At the revPBE level, CuMg₄As₃ (space group #187) shows a volume per atom of 22.6 Å3/atom.
At the HSE06@PBE level, AlBN₂ (space group #156) shows a calculated smallest valence-to-conduction band gap at the same k-point of 3.048 eV.
At the GFN1-xTB (tight binding) level, a free-standing 2D crystal of MoSSe (biaxially strained in plane by +1%) shows a calculated smallest valence-to-conduction band gap at the same k-point of 1.261 eV.
According to DFT-PBEsol, Sc₃AlN₄ (space group #65) (remark: without LO-TO splitting) has an ω_max(Γ) of 693 cm⁻¹.
According to GW (G0W0 from PBE), Na₂TaNbO₆ (space group #225) has a calculated electronic band gap of 2.95 eV.
At the rigid-ion Morse (force field) level, manganochromite (MnCr₂O₄) (remark: not the ground state) shows a volume per atom of 11.0 Å3/atom. Experimentally, it has a volume of 10.72 Å³/atom (diffraction).
According to AM05, Li4AsH (space group I41/a) (-2.25% uniaxial strain along [001]) has a conduction-band effective mass of 0.31 mₑ.
According to DFT-PBEsol, MgNiZn (space group #74) (under 3 GPa) has an electronic DOS in a window of about ±0.2 eV centered on the Fermi energy of 0.427 states/eV per atom.
At the DFT-PBEsol level, Al₃PSb₂ (space group #44) shows a bulk modulus of 62 GPa.
At the DFT-PBEsol level, HfTaZrN₃ (space group #156) shows a volume per atom of 11.2 Å3/atom.
At the DFT-PBEsol level, CoPt₂Al (space group #160) (in the CoPt₂Ni lattice) shows a nearest-neighbor distance averaged over all atoms of 2.505 Å and an average nearest-neighbor distance at the 12-coordinate Al site of 2.581 Å.
At the DFT-PBE level, TiSiC₂ (space group #186) ((0001) biaxial strain, ε = -2%) shows a ΔE vs. the undeformed cell of 10.51 meV atom⁻¹ and a mean in-plane stress σ∥ (positive = tensile) of -7.312 GPa.